Within HSE, bismutocolumbite (bismuth orthoniobate) is found to have a volume of 14.0 Å³/atom. Measurements on it find a volume of 13.83 Å³/atom (diffraction).